{"formula": "tetragonal Ga₂MnSe₄", "sg": "I4̄, No. 82", "case": "uniaxial [001] strain of +0.5%", "observed": "unstrained Ga2MnSe4 (I-4): volume = 24.76 Å³/atom (diffraction)", "xc": "r2SCAN", "average volume per atom [Å³ per atom]": 25.2}
{"formula": "triclinic C₂₈H₁₂F₄N₄O₂S₂", "sg": "P1̄, No. 2", "case": "at a pressure of 2 GPa", "observed": "C28H12F4N4O2S2 (P-1) at ambient pressure: volume = 11.58 Å³/atom (298 K, diffraction)", "xc": "r2SCAN+D4", "average volume per atom [Å³ per atom]": 9.9}